Computed values

| compound | symmetry | case | functional | remark | result | experiment |
|---|---|---|---|---|---|---|
| K2CAs2 | C2/m | - | DD-r2SCANH | - | computed band gap 2.82 eV | - |
| Cs3TaO4 | I-42m, No. 121 | - | DFT (PBEsol) | - | formation energy -2.25 eV per atom | - |
| MnPtAu2 | P4/mmm, No. 123 | - | DFT (PBEsol) | not the ground state; doubtful | magnetocrystalline anisotropy (positive for an easy axis) 0.079 meV/atom | - |
| PtGeS | Pca21, No. 29 | - | DFT (PBEsol) | - | formation energy -0.67 eV per atom | - |
| SnMg2F6 | P-62m, No. 189 | ε_[0001] = -0.5%, uniaxial | DFT (PBEsol) | - | lattice constant a 5.108 Å; lattice constant c 5.380 Å; density 3.843 g/cm³; mean distance to the nearest neighbour 2.053 Å; shortest distance from Sn to its first shell of neighbours 2.439 Å; longest distance from Sn to its first shell of neighbours 2.439 Å | - |
| ordered Cd0.25Hg0.75Te | Pmn21, No. 31 | - | Stillinger-Weber (force field) | - | volume 33.8 Å³ per atom | - |
| MgAuSb | F-43m | -2% biaxial strain in the (001) plane | r2SCAN+D3(BJ) | - | density of states within about 0.2 eV of the Fermi level 0.125 states/eV per atom | - |
| Sn2HfSe5S | Cm, No. 8 | - | r2SCAN+rVV10 | doubtful | hole mass (harmonic mean over directions) 0.380 m_e | - |
| GaAl6Sb4As3 | R3m, No. 160 | - | revTPSS | - | computed smallest direct gap 0.490 eV | - |
| Pt2In | P63/mmc, No. 194 | at 15 gigapascals | r2SCAN meta-GGA | - | lattice constant a 4.456 Å; lattice constant c 5.518 Å; density 17.67 g/cm³; mean distance to the nearest neighbour 2.635 Å; shortest distance from In to its first shell of neighbours 2.573 Å; longest distance from In to its first shell of neighbours 2.919 Å | - |
| CoIr2In3 | P-3m1, No. 164 | constrained to the CoNi2In3 lattice | DFT-LDA | - | computed band gap 0.00 eV | - |
| Sc2In3Ga2N7 | I4mm | at 4 GPa | PET-OMat-S (machine-learned potential) | - | volume 11.6 Å³ per atom | - |
| CrTe2 | Pnnm, No. 58 | -1% isotropic strain within the (001) plane | PBEsol+DMFT | not the ground state | largest lasting moment of a d shell in the paramagnet 2.602 μB; largest instantaneous moment of a d shell 3.014 μB | - |
| CsKSnF6 | P312, No. 149 | - | SevenNet-l3i5 (machine-learned potential) | - | elastic constant C44 7.75 GPa; Poisson's ratio (Hill average) 0.308; longitudinal speed of sound in a polycrystal 2.813 km/s; transverse speed of sound in a polycrystal 1.482 km/s; elastic Debye temperature 171.0 K | - |
| Ni2CoCuIn8 | P422 | - | r2SCAN meta-GGA | - | elastic constant C33 83.29 GPa; elastic constant C44 24.52 GPa; Poisson's ratio (Hill average) 0.361; longitudinal speed of sound in a polycrystal 3.621 km/s; transverse speed of sound in a polycrystal 1.689 km/s; elastic Debye temperature 213.6 K | - |
| BN | P-6m2, No. 187 | ε_[1-100] = +2%, uniaxial | rev-vdW-DF2 | - | computed smallest direct gap 4.329 eV | BN (hexagonal (h-BN), P63/mmc): smallest direct gap = 6.45 eV (film, doped, 300 K, photocurrent excitation spectroscopy) |
| Pt6TeSe7 | Cm | - | HSE06 hybrid DFT | doubtful: it includes the strain energy of another functional's geometry | formation energy -0.42 eV per atom | - |
| C4H3N3 | Pc, No. 7 | ε_[001] = +3%, uniaxial | DFT-LDA | doubtful | electron effective mass 3.40 electron masses | - |
| Nb6MnAl | Pm-3, No. 200 | - | HSE06 hybrid DFT | - | volume 16.5 Å³ per atom | - |
| PbWSSe3 | Pm | - | MS-B86bl | doubtful: it includes the strain energy of another functional's geometry | formation energy -0.14 eV per atom | - |
| Ag4Co3IrTe8 | R-3m | - | DFT (PBEsol) | - | formation energy -0.02 eV per atom | - |
| YTlSeTe | P-6m2, No. 187 | - | HSE06 hybrid DFT | - | volume 31.9 Å³ per atom | - |
| Ti3NbC3 | Cmcm, No. 63 | - | revTPSS | doubtful: it includes the strain energy of another functional's geometry | formation energy -0.84 eV per atom | - |
| SC16 GaAs | - | ε_[111] = -3%, uniaxial | rSCAN | - | volume 20.8 Å³ per atom | unstrained GaAs (F-43m): volume = 22.59 Å³/atom (diffraction) |
| In3As2Sb | P31m | - | DFT (PBEsol) | - | formation energy -0.13 eV per atom | - |
| ordered Sn0.5Ge0.5Se0.25Te0.75 | Pm, No. 6 | - | rev-vdW-DF2 | doubtful: the gap is so narrow that the bands may be crossed or inverted | computed smallest direct gap 0.370 eV | - |
| RuNi2AgCu4 | R-3m, No. 166 | - | DFT (PBEsol) | - | density of states within about 0.2 eV of the Fermi level 0.973 states/eV per atom; spin polarisation near the Fermi level -19.29 %; largest spin moment on one atom 0.734 μB | - |
| YLuAu2In4 | Amm2, No. 38 | - | HSE06 hybrid DFT | - | density of states within about 0.2 eV of the Fermi level 0.342 states/eV per atom | - |
| Ti2CoPd2Si4 | P-3m1, No. 164 | ε_[11-20] = +0.8%, uniaxial | HSE06 hybrid DFT | - | computed band gap 0.00 eV | - |
| Mg2PbHg4Se7 | R3m, No. 160 | at 4 gigapascals | DFT (PBEsol) | - | volume 27.3 Å³ per atom | - |
| NbMo2S3Se3 | P3m1, No. 156 | - | r2SCAN-L | - | density of states within about 0.2 eV of the Fermi level 0.323 states/eV per atom | - |
| Ta2WGe2 | P4/mbm | +3% biaxial strain in the (001) plane, other dimensions held | mBEEF | - | density of states within about 0.2 eV of the Fermi level 0.587 states/eV per atom | - |